Simulation summary

Calculations on ordered HgS$_{0.75}$Te$_{0.25}$ [I$\bar{4}$2m, No. 121] (+2.4% (001) biaxial strain) with PET-MAD-S 1.6 (machine-learned potential) yield a volume of 28.5 A^3/atom.
With PBE, we obtain for ordered InAs$_{0.5}$Sb$_{0.5}$ [P3m1, No. 156] (+3% (0001) biaxial strain) a volume of 34.5 A^3/atom.
Calculations on SnGeSi$_{2}$O$_{8}$ [P1, No. 1] (-0.75% uniaxial deformation along [001]) with r²SCAN yield a volume of 17.7 A^3/atom.
In the lab, BN (F-43m) shows a volume of 5.91 Å³/atom (diffraction). Calculations on wurtzite BN with PET-OMAD-S (machine-learned potential) yield a volume of 5.9 A^3/atom.
Calculations on ScTaO4 [Cmc21] (+1.2% uniaxial strain along [100]) with PBE yield a volume of 13.1 A^3/atom.
With PBE+D3(BJ), we obtain for Sn$_{2}$PtSe$_{6}$ [P$\bar{3}$m1, No. 164] (-1.2% uniaxial deformation along [11$\bar{2}$0]) a volume of 23.4 A^3/atom.
Calculations on Li$_{2}$PtH$_{4}$ [I4/mmm, No. 139] with MACE-MPA-0 (machine-learned potential) yield a volume of 10.0 A^3/atom.
Calculations on Cu$_{4}$Zn$_{4}$AsP$_{3}$ [P$\bar{4}$3m, No. 215] (-1.5% (001) biaxial strain) with LDA yield a volume of 14.4 A^3/atom.